DFT results

- GaSc$_{3}$N$_{3}$As (space group P3m1): r2SCAN enthalpy of formation -1.2 eV per atom
- tungsten digermanide (space group P6$_{2}$22), at the lattice parameters of CrGe$_{2}$: PBEsol computed VBM–CBM gap 0.0 eV
- Bi2S3 (space group R-3c): HSE06 lowest q = 0 optical phonon frequency ν$_{opt}$ (minus sign if imaginary) 27.07 cm⁻¹
- VO$_{2}$At (space group Cmcm): rVV10 average volume per atom 20 Å³/atom
- ordered Sn$_{0.25}$Si$_{0.75}$ (space group P$\bar{4}$m2), uniaxially strained by +1.5% along [100]: LDA average volume per atom 23 Å³/atom
- zincblende cadmium sulfide, uniaxially strained by -1.5% along [111]: r2SCAN average volume per atom 25 Å³/atom [expt.: unstrained CdS (F-43m): volume 24.81 Å³/atom (diffraction)]
- ordered InAs$_{0.4}$Sb$_{0.6}$ (space group R3m): MACE-MPA-0 (machine-learned potential) enthalpy of formation -0.1 eV per atom
- BaMgAl (space group I4/mmm), uniaxially strained by +2% along [110], zero transverse strain: PBEsol lowest q = 0 optical phonon frequency ν$_{opt}$ (minus sign if imaginary) 66.06 cm⁻¹
- ordered AlAs$_{0.4}$Sb$_{0.6}$ (space group I$\bar{4}$m2): r2SCAN computed VBM–CBM gap 1.4 eV
- ScNb$_{2}$Si (space group P4/mmm): PBEsol ρλ along the c-axis 16.53 10⁻¹⁶ Ω m²
- WNb$_{2}$C$_{2}$Si (space group P6$_{3}$/mmc): HSE06 average volume per atom 12 Å³/atom
- LaSn$_{2}$ (space group I4$_{1}$/amd): HSE06 D(E) averaged from about 0.2 eV below to about 0.2 eV above E$_{F}$ 0.386 states/eV per atom
- graphite (carbon) (space group P6$_{3}$/mmc): LDA lowest q = 0 optical phonon frequency ν$_{opt}$ (minus sign if imaginary) 45.39 cm⁻¹
- NaMgAsO4 (space group I-4): PBEsol (remark: without LO-TO splitting) top zone-centre optical mode 824 cm⁻¹
- TiWCu (space group I4mm): PBEsol (remark: doubtful: the cell is unstable against strain in DFT) elastic tensor component C$_{11}$ 195.3 GPa, elastic tensor component C$_{12}$ 249.6 GPa, elastic tensor component C$_{13}$ 158.8 GPa, elastic tensor component C$_{33}$ 242.9 GPa, elastic tensor component C$_{44}$ 79.68 GPa
- disilicon carbide (space group I$\bar{4}$m2): r2SCAN average volume per atom 13 Å³/atom
- TaTi$_{2}$Mo$_{3}$ (space group P4/mmm): r2SCAN average volume per atom 16 Å³/atom
- Rb$_{2}$ThAu$_{2}$Se$_{4}$ (space group C2/m): PBEsol (remark: without LO-TO splitting) top zone-centre optical mode 182 cm⁻¹
- Au$_{2}$AgGa (space group I4/mmm): r2SCAN-L average volume per atom 18 Å³/atom
- ScTa$_{3}$Nb$_{4}$ (space group P4/mmm): PBEsol lowest q = 0 optical phonon frequency ν$_{opt}$ (minus sign if imaginary) 83.79 cm⁻¹
- β-tin, uniaxially strained by +3% along [110]: PET-OMat-S (machine-learned potential) average volume per atom 29 Å³/atom [expt.: unstrained Sn (I41/amd): volume 27.06 Å³/atom (298 K, diffraction)]
- MnNi$_{7}$ (space group Fm$\bar{3}$m), biaxial ε$_{∥}$ = -1.5%, (001) plane: HSE06 (remark: doubtful: the cells may be in different spin or electronic states, so their differences needn't come from the stated change; without LO-TO splitting) top zone-centre optical mode 316 cm⁻¹
- KSc$_{2}$NbO$_{6}$ (space group R3): PBEsol average volume per atom 13 Å³/atom
- Rh5Zn (space group P4/mmm), +2.4% biaxial strain in the (001) plane, other dimensions held: r2SCAN lowest q = 0 optical phonon frequency ν$_{opt}$ (minus sign if imaginary) 82.09 cm⁻¹